Crystal; Symmetry; Case; Functional; Remark; Result; experimental value
As2O3; C2; sheet, 4 layers; HSE12s; -; calculated smallest valence-to-conduction band gap at the same k-point 5.328 eV; bulk As2O3 (monoclinic, P21/c): band gap 4.0 eV
Ag2PdO2; C2/m; (110) surface, 8.5 Å film; DFT-HSE06; -; calculated smallest valence-to-conduction band gap at the same k-point 1.160 eV; -
Li2PdI6; P-31m; -; HISS+SOC; -; calculated smallest valence-to-conduction band gap at the same k-point 1.155 eV; -
InCu3O2; Cmce; (110) surface, 9.2 Å film; DFT-HSE06; -; calculated smallest valence-to-conduction band gap at the same k-point 1.291 eV; -
PtSiS; Pca21; -; DFT-HSE06; -; "calculated smallest valence-to-conduction band gap at the same k-point 2.465 eV; direction-averaged hole mass mh (harmonic mean) 0.369 m0"; -
ZnCN2 (zinc cyanamide); I-42d; (110) surface, 15.5 Å film; HISS; -; calculated smallest valence-to-conduction band gap at the same k-point 5.452 eV; -
BaAg2HfSe4; I222; -; DFT-HSE06; -; calculated smallest valence-to-conduction band gap at the same k-point 2.052 eV; -
ordered Hg0.4Zn0.6S; Imm2; (010) surface, 9.9 Å film; DFT-HSE06; -; calculated smallest valence-to-conduction band gap at the same k-point 2.310 eV; -
La4N2O3; C2/m; (010) surface, 5.5 Å film; r2SCAN+rVV10; -; calculated smallest valence-to-conduction band gap at the same k-point 1.206 eV; -
Cd4HgS4Se; Cm; (010) surface, 8.3 Å film; AM05; -; calculated smallest valence-to-conduction band gap at the same k-point 1.623 eV; -
MgZn3SeTe3; Cm; (010) surface, 8.5 Å film; HISS; -; calculated smallest valence-to-conduction band gap at the same k-point 3.217 eV; -
LaHBr2; P6_3/mmc; -; HSE06+D3; -; calculated smallest valence-to-conduction band gap at the same k-point 5.028 eV; -
Nb2Te3; C2/m; (010) surface, 3.6 Å film; DFT-HSE06; -; calculated smallest valence-to-conduction band gap at the same k-point 0.714 eV; -
B5N4P; I-4; -; DFT-HSE06; -; calculated smallest valence-to-conduction band gap at the same k-point 4.853 eV; -
ScBi3O6; P2_1/c; (010) surface, 12.3 Å film; DFT-HSE06; doubtful: the cell may not be fully relaxed; calculated smallest valence-to-conduction band gap at the same k-point 3.477 eV; -
TeO2; Fdd2; (010) surface, 13.2 Å film; DFT-PBEsol; -; calculated smallest valence-to-conduction band gap at the same k-point 3.294 eV; bulk TeO2 (alpha-TeO2 (paratellurite), P41212): smallest direct gap 3.79 eV (powder, diffuse reflectance spectroscopy)
RbLi2F3; I4/mmm; -; HISS; -; calculated smallest valence-to-conduction band gap at the same k-point 10.65 eV; -
MgCN2 (magnesium cyanamide); P6_3/mmc; (11-20) surface, 8.1 Å film; DFT-HSE06; -; calculated smallest valence-to-conduction band gap at the same k-point 4.340 eV; -
Ba2SrSb2; P-3m1; (10-11) surface, 12.3 Å film; DFT (LDA); -; calculated smallest valence-to-conduction band gap at the same k-point 0.777 eV; -
AlNbO4 (aluminum niobate); C2/c; -; DFT-HSE06; -; calculated smallest valence-to-conduction band gap at the same k-point 4.491 eV; -
GaAlN2; -; (010) film, about 8 Å thick; HSEsol; -; calculated smallest valence-to-conduction band gap at the same k-point 3.008 eV; -
SrSbO2Cl; Cmcm; -; DFT-HSE06; -; calculated smallest valence-to-conduction band gap at the same k-point 4.235 eV; -
In6TeS2Se3; Cm; two-dimensional structure, 1 layer; HSE06+D3(BJ); -; "calculated smallest valence-to-conduction band gap at the same k-point 2.272 eV; direction-averaged hole mass mh (harmonic mean) 0.303 m0"; -
Rb2MgHF3; -; (100) surface slab, about 10 Å thick ({100} on the underlying tetragonal axes), with Tl for the outermost Rb; HSEsol; -; calculated smallest valence-to-conduction band gap at the same k-point 3.593 eV; -